Calculated properties

Q: What does PBE0 give for Sc2InN3 in I4/mmm, No. 139 (+1.5% isotropic strain within the (001) plane)?
A: The calculated band-gap energy is 2.35 eV.

Q: What does HSE06@PBE give for OsAl2 in I4/mmm (-0.5% biaxial strain in the (110) plane)?
A: The calculated band-gap energy is 0.93 eV.

Task: estimate the GW (G0W0@PBE) result for wurtzite boron monophosphide in P63mc, No. 186 (-2.4% isotropic strain within the (11-20) plane).
Answer: calculated band-gap energy 1.19 eV
As measured, unstrained BP (F-43m) has a band gap of 2.1 eV.

Task: estimate the PW91 result for Nb3Sb in Pm-3n.
Answer: calculated band-gap energy 0.00 eV
Measurements on it find a band gap of 0 eV (A15, a metal, no gap).

Q: What does LDA+SOC give for perovskite caesium calcium fluoride?
A: The calculated band-gap energy is 6.85 eV.

Task: estimate the PBEsol result for cubic potassium metatantalate (-2.4% isotropic strain within the (001) plane).
Answer: calculated band-gap energy 2.13 eV
When unstrained KTaO3 (Pm-3m) is measured, the band gap is 3.6 eV (powder, diffuse reflectance absorption spectroscopy).

Q: What does HSE06 give for LuTlSe2 in R-3m (on the lattice of ScTlSe2)?
A: The calculated band-gap energy is 1.36 eV.

Task: estimate the PBEsol result for CaGaGeH in P3m1, No. 156.
Answer: calculated band-gap energy 0.29 eV

Q: What does PBE+SOC give for ordered In0.5Al0.5P in P3m1, No. 156 (-0.8% isotropic strain within the (0001) plane)?
A: The calculated band-gap energy is 1.38 eV.
Experiment gives In0.5Al0.5P (zincblende random alloy, F-43m) a smallest direct gap of 2.6 eV (film, low-temperature optical absorption).

Task: estimate the HSEsol result for 15R-carborundum in R3m, No. 160.
Answer: calculated band-gap energy 2.84 eV
In the lab, it shows a band gap of 3.0 eV (15R, indirect).

Q: What does HSE06@PBE give for zinc-blende ZnS in F-43m, No. 216 (+4.5% shear, axes [001] and [110])?
A: The calculated band-gap energy is 3.26 eV.
Measurements on unstrained ZnS (cubic, F-43m) find a band gap of 3.8 eV (single crystal).

Task: estimate the r2SCAN result for antifluorite dirubidium telluride in Fm-3m, No. 225.
Answer: calculated band-gap energy 2.29 eV
As measured, Rb2Te (phase not stated) has a band gap of 3.3 eV.

Task: estimate the PBE result for elemental lithium in Im-3m, No. 229 (at 1 GPa).
Answer: calculated band-gap energy 0.00 eV
In experiments on Li (bcc, Im-3m) at ambient pressure, the band gap is 0 eV (a metal, no gap).

Task: estimate the GW (G0W0@PBEsol) result for indium monophosphide (-0.75% isotropic strain within the (111) plane).
Answer: calculated band-gap energy 1.20 eV
In experiments on InP (F-43m), the band gap is 1.3 eV (p-type).

Task: estimate the PBEsol result for fluorite-type strontium dichloride in Fm-3m, No. 225 (uniaxial [111] strain of -1.5%).
Answer: calculated band-gap energy 5.28 eV
Experimentally, unstrained SrCl2 (Fm-3m) has a band gap of 7.5 eV.

Task: estimate the PBEsol result for NaHgF2 in R-3m, No. 166.
Answer: calculated band-gap energy 0.00 eV

Task: estimate the PBEsol result for ordered PbSe0.75S0.25 in Pm-3m, No. 221 (remark: doubtful: the gap is so narrow that the bands may be crossed or inverted).
Answer: calculated band-gap energy 0.04 eV

Q: What does GW (G0W0@PBE) give for rock-salt magnesium monosulfide in Fm-3m, No. 225 (+1.5% shear, axes [110] and [001])?
A: The calculated band-gap energy is 4.12 eV.

Task: estimate the GW (G0W0@PBE) result for epsilon-iron monosilicide (at 8 GPa) (remark: doubtful).
Answer: calculated band-gap energy 0.18 eV
In experiments on FeSi (B20, P213) at ambient pressure, the band gap is 0.05 eV (at low temperature, approximate).

Q: What does PW91 give for WVC2 in Pmm2, No. 25?
A: The calculated band-gap energy is 0.00 eV.

Task: estimate the GW (G0W0@PBE) result for LiScS2 in R-3m, No. 166 (uniaxial [1-100] strain of +2.25%).
Answer: calculated band-gap energy 2.90 eV

Q: What does r2SCAN give for TiCu in P4/nmm (on the lattice of TiAu)?
A: The calculated band-gap energy is 0.00 eV.

Q: What does HSE06@PBE give for rock-salt strontium monotelluride (-3% strain along [001], no Poisson relaxation)?
A: The calculated band-gap energy is 2.27 eV.
As measured, unstrained SrTe (Fm-3m) has a smallest direct gap of 3.6 eV (optical spectroscopy).

Q: What does PBE0@PBE give for cubic dilithium sulfide?
A: The calculated band-gap energy is 4.98 eV.